DFT results

* pyrochlore-type scandium pyrosilicate: r2SCAN optical permittivity ε$_{opt}$ 4.11, lowest zone-center optical phonon frequency -23 cm-1, highest Γ-point phonon frequency including LO–TO splitting 880 cm-1
* LuHfTaO6 in Pc: HSE06 optical permittivity ε$_{opt}$ 4.19, lowest zone-center optical phonon frequency 50 cm-1, highest Γ-point phonon frequency including LO–TO splitting 862 cm-1
* La$_{2}$MoO$_{6}$ in No. 15: r2SCAN+U optical permittivity ε$_{opt}$ 4.36, lowest zone-center optical phonon frequency 75 cm-1, highest Γ-point phonon frequency including LO–TO splitting 869 cm-1
* lanthanum oxytelluride (La$_{2}$O$_{2}$Te) in No. 139: r2SCAN optical permittivity ε$_{opt}$ 6.18, lowest zone-center optical phonon frequency 72 cm-1, highest Γ-point phonon frequency including LO–TO splitting 522 cm-1
* ScGa$_{3}$O$_{6}$ in No. 33: PBE0 optical permittivity ε$_{opt}$ 3.69, lowest zone-center optical phonon frequency 47 cm-1, highest Γ-point phonon frequency including LO–TO splitting 778 cm-1
* yttrium monoaluminate (YAlO$_{3}$) in No. 167: r2SCAN optical permittivity ε$_{opt}$ 3.94, lowest zone-center optical phonon frequency 39 cm-1, highest Γ-point phonon frequency including LO–TO splitting 788 cm-1 [experimental value: YAlO3 (orthorhombic distorted perovskite (Pbnm), Pnma): electronic permittivity 3.677 (single crystal, along a, 300 K, spectroscopic ellipsometry)]
* Hf$_{3}$SnO$_{8}$ in No. 65: r2SCAN optical permittivity ε$_{opt}$ 4.28, lowest zone-center optical phonon frequency 89 cm-1, highest Γ-point phonon frequency including LO–TO splitting 792 cm-1
* Sr$_{2}$HfGeO$_{6}$ in No. 87: r2SCAN optical permittivity ε$_{opt}$ 4.01, lowest zone-center optical phonon frequency 5 cm-1, highest Γ-point phonon frequency including LO–TO splitting 838 cm-1